Computed values

NbSiAs (P4/nmm, #129), (001) biaxial strain, ε = +2% by MACE-MPA-0 (machine-learned potential) → V/N 16.9 Å^3/atom [experiment: unstrained NbSiAs (P4/nmm): volume 16.04 Å³/atom (diffraction)]
rock-salt CaSe (Fm-3m) by PET-MAD-S 1.6 (machine-learned potential) → V/N 26.2 Å^3/atom
BaMg2Bi2 (P-3m1) by LDA → V/N 32.3 Å^3/atom [experiment: volume 33.63 Å³/atom (diffraction)]
B3 AlP by rSCAN → V/N 20.4 Å^3/atom
Heusler TiNi₂Ga (Fm-3m, #225) by LDA → V/N 11.9 Å^3/atom [experiment: volume 12.71 Å³/atom (diffraction)]
rock-salt LaSb (Fm-3m) by r2SCAN → V/N 35.3 Å^3/atom [experiment: volume 33.93 Å³/atom (diffraction)]
cubic SrF₂ (Fm-3m, #225), under 3 GPa by PBE → V/N 16.1 Å^3/atom [experiment: SrF2 (Fm-3m) at ambient pressure: volume 15.54 Å³/atom (diffraction)]
zinc-blende ZnSe (F-43m) by LDA → V/N 21.7 Å^3/atom [experiment: volume 22.76 Å³/atom (diffraction)]
Mg2Si (Fm-3m) by PBE → V/N 21.4 Å^3/atom [experiment: volume 21.34 Å³/atom (diffraction)]
NaInSe₂ (R-3m, #166), (0001) biaxial strain, ε = -2.4% by SevenNet-l3i5 (machine-learned potential) → V/N 24.1 Å^3/atom [experiment: unstrained NaInSe2 (R-3m): volume 23.79 Å³/atom (diffraction)]
GaAs by PBEsol → V/N 22.7 Å^3/atom [experiment: volume 22.59 Å³/atom (diffraction)]
Mo₃Ir (P-6m2, #187) by PET-OMat-S (machine-learned potential) → V/N 15.6 Å^3/atom
TiSiC₂ (P3m1, #156) by r2SCAN → V/N 11.7 Å^3/atom
Li₂MgPb (Fm-3m, #225) by PET-OMAD-S (machine-learned potential) → V/N 19.1 Å^3/atom [experiment: volume 19.49 Å³/atom (diffraction)]
rock-salt YAs (Fm-3m), -4.5% biaxial strain in the (001) plane by r2SCAN → V/N 22.8 Å^3/atom [experiment: unstrained YAs (Fm-3m): volume 24.21 Å³/atom (diffraction)]
Cs2TeI6 (Fm-3m), at 1 GPa by MACE-MPA-0 (machine-learned potential) → V/N 45.2 Å^3/atom
half-Heusler TaFeSb (F-43m) by PET-OMAD-S (machine-learned potential) → V/N 17.0 Å^3/atom
C15 ZrMo₂ (Fd-3m, #227) by r2SCAN → V/N 18.2 Å^3/atom [experiment: volume 17.92 Å³/atom (diffraction)]
hexagonal TiB₂ by PBE → V/N 8.6 Å^3/atom [experiment: volume 8.55 Å³/atom (diffraction)]
ordered Si₀.₅Ge₀.₅ (P-6m2, #187), (10-10) biaxial strain, ε = -1.2% by BLYP → V/N 23.1 Å^3/atom
AgAl (I4₁/amd, #141) by PET-OMAD-S (machine-learned potential) → V/N 16.1 Å^3/atom [experiment: AgAl (R-3m): volume 17.18 Å³/atom (diffraction)]
rutile GeO₂, under 1.5 GPa by r²SCAN+D3(BJ) → V/N 9.2 Å^3/atom [experiment: GeO2 (P42/mnm) at ambient pressure: volume 9.22 Å³/atom (diffraction)]
Ge, (001) biaxial strain, ε = -1.5% by PBEsol → V/N 22.4 Å^3/atom [experiment: unstrained Ge (Fd-3m): volume 22.64 Å³/atom (298 K, diffraction)]
A-La₂O₃, (0001) biaxial strain, ε = -2.4% by PBEsol → V/N 15.7 Å^3/atom [experiment: unstrained La2O3 (Ia-3): volume 18.62 Å³/atom (diffraction)]
B2 HfRu (Pm-3m) by LAK → V/N 17.5 Å^3/atom [experiment: volume 16.90 Å³/atom (diffraction)]
KTaO₃ (Pm-3m, #221) by PBEsol → V/N 12.7 Å^3/atom [experiment: volume 12.69 Å³/atom (298 K, diffraction)]
tetragonal perovskite PbTiO₃, (001) biaxial strain, ε = -1.6% by LDA → V/N 12.2 Å^3/atom [experiment: unstrained PbTiO3 (P4mm): volume 12.67 Å³/atom (158 K, diffraction)]
Ag, (001) biaxial strain, ε = -3% by SCC-DFTB (tight binding) → V/N 19.1 Å^3/atom [experiment: unstrained Ag (Fm-3m): volume 16.87 Å³/atom (diffraction)]
γ-TiCu (P4/nmm, #129) by rev-vdW-DF2 → V/N 14.3 Å^3/atom [experiment: volume 14.22 Å³/atom (diffraction)]
rock-salt CaS (Fm-3m, #225) by LDA → V/N 21.5 Å^3/atom [experiment: volume 23.03 Å³/atom (diffraction)]
rock-salt ScN (Fm-3m, #225) by r2SCAN → V/N 11.4 Å^3/atom [experiment: volume 11.46 Å³/atom (diffraction)]
Ag2BrCl (P4/mmm) by PET-OMAD-S (machine-learned potential) → V/N 21.6 Å^3/atom